In1 N2 Y1 in I4₁/amd by rVV10 (remark: doubtful: it includes the strain energy of another functional's geometry) => ΔEf -0.8 eV atom⁻¹
orthorhombic GeS, free-standing 2D crystal, 1L by HSE06@PBE => CBM depth below vacuum 3.0 eV; vs experiment: GeS (Pnma): electron affinity 4.11 eV (photoemission ionisation energy minus band gap)
Al5 As3 P2 (0 1 0) in Cm, 7.9 Å thin film by GGA-PBE => ionization potential (IP) 5.5 eV
Sr2HfSnO6 in I4/m by HSE => theoretical energy band gap 6.3 eV